Simulation summary

crystal & space group & observed & functional & volume per atom [Å³/atom] \\
\hline
Pd9AlIn2 & Immm & - & PET-MAD-S 1.6 (machine-learned potential) & 15.5 \\
ordered Cu2Sn0.5Ge0.5S3 & Cm & - & PBEsol & 18.7 \\
Ti2Ag3 & C2/m & - & PBEsol & 16.5 \\
titanium (Ti) & Im-3m & volume 17.68 Å³/atom (298 K, diffraction) & PBEsol & 16.5 \\